Simulation summary

Formula, Space group, Method, Result, experiment
C9H8N2, Pc, r2SCAN+rVV10, me* at 11° from a 4.0 m0; electron effective mass at 11° from the normal to the ab plane 17 m0; electron effective mass along b 22 m0, -
YMo3B7, Pnma, r²SCAN, V/N 10.0 Å^3/atom, volume = 9.98 Å³/atom (diffraction)
Ba2In2Sn5, P4/mmm, r²SCAN, principal component of the electric field gradient at the indium site -2.33 ×10²¹ V/m²; η of the EFG at In 0.00; absolute value of the nuclear quadrupole coupling constant of indium 43.5 MHz; highest-frequency In NQR line 7.26 MHz, -
Rh2Ga2Ge, P-3m1, r²SCAN, occupation n_4d per Rh atom 8.4; band center ε_4d − EF of occupied Rh states -2.88 eV; occupation n_4s per Ga atom 1.0; band center ε_4s − EF of occupied Ga states -7.11 eV; occupation n_4p per Ga atom 2.0; band center ε_4p − EF of occupied Ga states -3.82 eV, -